{"compound": "MgCdS2", "space_group": "Pna21", "system": "(010) slab", "method": "r²SCAN+rVV10", "surface energy γ [J m⁻²]": 0.65}
{"compound": "MoB2O6", "space_group": "P2/c", "method": "r²SCAN+U+rVV10", "density [g/cm3]": 3.60, "formation energy with respect to competing phases [meV atom⁻¹]": 52}
{"compound": "Hf2GaN", "space_group": "P63/mmc", "system": "(20-21) slab", "method": "r²SCAN", "surface energy γ [J m⁻²]": 1.82}
{"compound": "V5S4", "space_group": "I4/m", "lab value": "volume = 14.47 Å³/atom (diffraction)", "method": "r²SCAN", "volume [A^3/atom]": 14.8}
{"compound": "BaNb2O4", "space_group": "Pbcm", "system": "interstitial hydrogen atom (H_{i})", "method": "the study of a defect in HSE06 (with r²SCAN's lattice and size correction)", "HSE06 defect formation energy of interstitial hydrogen in the +1 charge state (Fermi level at the VBM, H2 gas reservoir) [eV]": 1.68}
{"compound": "NaSiNS", "space_group": "Pca21", "method": "r²SCAN", "calculated band-gap energy [eV]": 4.17}
{"compound": "CaCd15Ge15SiAs32", "space_group": "P1", "method": "HSEsol", "density [g/cm3]": 5.52}
{"compound": "GaVO4", "space_group": "P3121", "method": "r²SCAN", "density [g/cm3]": 3.30, "formation energy with respect to competing phases [meV atom⁻¹]": 20, "crystal binding energy relative to isolated atoms [eV/atom]": 5.46}
{"compound": "K11La13N2S23", "space_group": "Pm", "method": "r²SCAN", "bulk modulus K [GPa]": 43}
{"compound": "Pt5Ag3Ga2", "space_group": "P-6m2", "method": "revTPSS", "E_f [eV/atom]": -0.23}
{"compound": "Sc3Ti13C8", "space_group": "R-3m", "method": "r²SCAN", "E_f [eV/atom]": -0.68}
{"compound": "GaTaW8Se3S15", "space_group": "P-3m1", "method": "r²SCAN", "net magnetization [Bohr magnetons per atom]": 0.00}
{"compound": "Ca3Gd10Zr3S24", "space_group": "P2/m", "method": "r²SCAN", "remark": "the magnetic order is undecided", "largest atomic magnetic moment [μB]": 6.95, "saturation magnetization [T]": 0.00, "energy advantage of parallel spin alignment over the best alternative arrangement [meV per magnetic atom]": -2}
{"compound": "PdAl2Br8", "space_group": "C2/m", "method": "HSE06", "calculated band-gap energy [eV]": 2.59}
{"compound": "Y2HfGeN2", "space_group": "P63/mmc", "system": "(10-10) slab", "method": "r²SCAN", "surface energy γ [J m⁻²]": 1.16}
{"compound": "NaCaSbO4", "space_group": "P21/c", "method": "r²SCAN", "net magnetization [Bohr magnetons per atom]": 0.00}